DFT (r2SCAN) predicts that Al2 Ba1 Hf1 O6 (P4/mmm) (7.5 GPa) has a conduction-band effective mass of 0.56 m₀.

PBE+D3(BJ) gives SnSe2 (Ibam) a calculated Eg (direct) of 1.384 eV. When SnSe2 (P-3m1) is measured, the smallest direct gap is 1.62 eV (optical measurement).

PET-OMat-S (machine-learned potential) predicts that Mo1 S4 Ta1 (P-6m2) (remark: doubtful: it includes the strain energy of another functional's geometry) has a heat of formation of -0.95 eV/atom.

DFT-PBEsol gives C2 Si1 Zr1 (P63mc) a cell parameter a of 3.356 Å, a length of lattice vector c of 10.83 Å, a density of 4.507 g cm⁻³ and an average nearest-neighbor distance of 1.951 Å.

GW (G0W0 from PBEsol) gives zirconium carbide (F-43m) (lattice parameters set to SnC values) a calculated band gap of 0.51 eV.

DFT-PBEsol gives Mg6SeTe5 (P3m1) a conduction-band effective mass of 0.21 m₀.

DFT (r2SCAN) gives L12 AgAu3 (+1.5% isotropic strain within the (001) plane) a V/N of 17.5 Å³/atom.

SevenNet-l3i5 (machine-learned potential) gives Ge1 Ni1 Pt3 Si3 (Pm) a V/N of 15.0 Å³/atom.

PET-OMat-S (machine-learned potential) predicts that Ag1 Te1 (Pnma) has a heat of formation of -0.06 eV/atom.

hybrid DFT (HSE06) predicts that C5 Si4 Zr1 (R3m) has a calculated Eg (direct) of 1.304 eV.

rVV10 gives Ga1 K1 S1 Se1 (P-6m2) a lowest optical phonon frequency at Γ (imaginary shown as negative) of 10.47 cm⁻¹.

DFT-PBE predicts that S1 Se1 Ti2 (Imm2) (+0.75% isotropic strain within the (100) plane) has a d_max from Ti to its first coordination shell of 2.580 Å and a strain along the (100) plane normal of -0.554 %.